First-principles data

As measured, NiSe2 (Pa-3) has a = 5.96 Å (pyrite). At the r2SCAN+D3 level, pyrite-type nickel diselenide shows an a of 5.982 Å. In the lab, MnWO4 (P2/c) shows a = 4.83, b = 5.76, c = 4.998 Å (300 K, neutron powder diffraction, on the paper's own axes). At the vdW-DF-cx level, MnWO4 (P2/c) shows an a of 4.726 Å, a unit cell dimension b of 5.715 Å, a unit cell dimension c of 4.980 Å and a β angle of 91.08 degrees. Experiment gives Mg4Ta2O9 (P-3c1) a = 5.165, c = 14.046 Å (diffraction). At the SCAN level, corundum-type Mg4Ta2O9 (P-3c1) shows an a of 5.135 Å and a unit cell dimension c of 13.973 Å. Measurements on Cu2ZnSiS4 (Pmn21) find a = 7.437, b = 6.4, c = 6.139 Å (single crystal, 296 K, single-crystal X-ray diffraction, on the paper's own axes). According to optB86b-vdW, Cu2ZnSiS4 (Pmn21) has an a of 7.329 Å, a unit cell dimension b of 6.420 Å and a unit cell dimension c of 6.138 Å.